DFT results

| Formula | Symmetry | Case | experimental value | Functional | Remark | Result |
|---|---|---|---|---|---|---|
| LiAlCl4 | P-42c | (101) surface | - | DFT-r2SCAN | - | valence band maximum below the vacuum level 8.0 eV |
| monoclinic Li2Cr3TiO8 | No. 12 | - | - | DFT-HSE06 | - | computed minimum vertical gap between the valence and conduction bands 1.80 eV; D_calc 4.08 g/cc; E_hull (compound itself excluded from the hull) 23 meV atom⁻¹ |
| tetragonal MnAl3 | No. 139 | - | - | DFT-r2SCAN | - | spin polarization of the current (negative for minority spin) 0.00 %; lowest plasma frequency ω_p along any direction 3.36 eV; plasma frequency maximized over polarization directions 4.28 eV; ρλ 15.6 10⁻¹⁶ Ω m²; ρλ along the best axis 13.9 10⁻¹⁶ Ω m²; ρ_0λ along the worst transport axis 21.0 10⁻¹⁶ Ω m² |
| rhombohedral AuSc7In8F48 | No. 148 | - | - | DFT-HSE06 | - | computed bandgap 3.1 eV |
| rhombohedral Nb2W3Mo2(0001) slab | No. 166 | - | - | DFT-r2SCAN | - | surface energy per unit area 3.4 J m⁻² |
| Pd | Fm-3m | no spin | Pd (Fm-3m): band gap 0 eV (a metal, no gap) | r2SCAN+rVV10 | - | computed bandgap 0.0 eV |
| orthorhombic In4Te3 (tetraindium tritelluride) | No. 58 | - | volume 31.62 Å³/atom (diffraction) | DFT-r2SCAN | - | volume per atom 33 Å3/atom |
| cubic ordered Mg0.25Zn0.75Se | No. 215 | - | - | G0W0 from r2SCAN (with r2SCAN's spin-orbit coupling added) | - | computed G0W0+SOC direct band gap 2.94 eV; computed direct QP gap minus fundamental QP gap (G_0W_0, SOC included) 0.00 eV |
| orthorhombic TbRhAs | No. 62 | - | - | DFT-HSE06 | 4f levels left out | computed bandgap 0.0 eV |
| Li2ZnSiTe4 | I-42m | - | - | r2SCAN+rVV10 | with most of the surface rearranged | area fraction of {001} facets in the Wulff shape 5.7 % |
| monoclinic Sc3Te2S2 | No. 12 | - | - | DFT-r2SCAN | - | E_surf for the lowest-energy termination of the most easily formed face 0.32 J m⁻²; work function of the most stable termination of the lowest-energy surface 4.43 eV |
| Mn6Fe7 | R-3m | (10-14) surface | - | DFT-r2SCAN | - | electron work function 4.1 eV |
| monoclinic Sr2GdMoO6(001) slab | No. 14 | on: cation | - | r2SCAN+U | with the NH3 split | ΔE_ads(NH3) at a metal/metalloid cation site -1.48 eV |
| KPtSn2 | Cmcm | - | - | DFT-r2SCAN | - | G 19 GPa; modulus of elasticity 49 GPa |
| Sc2Ni2Sn | P4/mbm | - | - | BEEF-vdW | - | computed bandgap 0.0 eV |
| tetragonal Tl2HgSnTe4 | No. 121 | - | - | DFT-HSE06 | - | computed minimum vertical gap between the valence and conduction bands 0.81 eV; computed band gap with SOC 0.38 eV |
| triclinic MgAg7Zn4(-121) slab | No. 2 | - | - | DFT-r2SCAN | - | electron work function 4.5 eV |
| Y2Ni4Ga3 | Cmce | (021) surface | - | the study of adsorption in BEEF-vdW (on RPBE's structures) | - | standard deviation of the hydrogen adsorption energy over the BEEF-vdW ensemble 0.07 eV; BEEF-vdW uncertainty in the adsorption energy of CO 0.31 eV; standard deviation of E_ads(H) − E_ads(CO) over the BEEF-vdW ensemble 0.30 eV |
| KMo3Te3 | P63/m | - | - | r2SCAN+rVV10 | - | volume per atom 26 Å3/atom |
| orthorhombic Zr2Ir3Si4 | No. 64 | - | - | DFT-r2SCAN | - | D_calc 10.60 g/cc; E_hull (compound itself excluded from the hull) 14 meV atom⁻¹; E_coh per atom 6.70 eV atom⁻¹; total DOS at the Fermi energy 0.28 per eV per atom |
| CrB-type niobium monoboride(010) slab | - | - | - | RPBE | - | E_ad of N using RPBE -2.34 eV |
| ZrCuZn5 | P4/mmm | (001) surface | - | RPBE | - | E_ad of H using RPBE -0.11 eV; E_ads of OH (RPBE) -0.37 eV; RPBE ΔΔE_ads (H − OH) 0.26 eV |
| orthorhombic Sr2GeO4 (strontium orthogermanate) | No. 33 | - | - | DFT-r2SCAN | - | D_calc 4.96 g/cc; E_hull (compound itself excluded from the hull) -51 meV atom⁻¹; E_coh per atom 5.44 eV atom⁻¹ |
| hexagonal Nd2Fe12P7 | No. 174 | - | - | DFT-r2SCAN | - | formation energy from the elements -0.5 eV atom⁻¹ |